1. BiAsS (C2/m), at 1 GPa: r2SCAN+D3(BJ) (remark: without LO-TO splitting) highest zone-center phonon 221 cm⁻¹
2. HgMgSe2 (P-4m2, tetragonal): DFT-PBEsol (remark: without LO-TO splitting) highest zone-center phonon 278 cm⁻¹
3. Ca2CuO3 (Immm), -3% uniaxial strain along [100], other dimensions held: DFT-HSE06 (remark: without LO-TO splitting) highest zone-center phonon 649 cm⁻¹; vs measured: unstrained Ca2CuO3 (Immm): highest zone-centre phonon 670 cm⁻¹ (powder, FTIR transmission)
4. Li2ThSr2Te5 (C2/m, monoclinic): DFT-r2SCAN (remark: without LO-TO splitting) highest zone-center phonon 343 cm⁻¹
5. Ga6P2AsSb3 (P3m1, trigonal), under uniaxial strain of +3.6% in the [0001] direction: DFT-PBEsol (remark: without LO-TO splitting) highest zone-center phonon 330 cm⁻¹
6. GaZn2SrGe (I4mm, tetragonal): HISS (remark: without LO-TO splitting) highest zone-center phonon 226 cm⁻¹
7. LiCa2BiO (P4/mmm): DFT-PBEsol (remark: without LO-TO splitting) highest zone-center phonon 309 cm⁻¹
8. V2Zn3O8 (P-1, triclinic): CHGNet 0.3.0 (machine-learned potential) (remark: without LO-TO splitting) highest zone-center phonon 835 cm⁻¹
9. Ti6O (P-31m, trigonal), +2% [11-20] uniaxial strain, lateral dimensions fixed: DFT-r2SCAN (remark: without LO-TO splitting) highest zone-center phonon 493 cm⁻¹
10. InLi2NaP2 (P-3m1, trigonal): DFT-r2SCAN (remark: without LO-TO splitting) highest zone-center phonon 462 cm⁻¹
11. CuNa2As (Cmcm, orthorhombic), +2% [001] uniaxial strain, lateral dimensions fixed: SevenNet-l3i5 (machine-learned potential) (remark: without LO-TO splitting) highest zone-center phonon 258 cm⁻¹
12. FeSi-type AlPd, +2% (001) biaxial strain: HSEsol (remark: without LO-TO splitting) highest zone-center phonon 341 cm⁻¹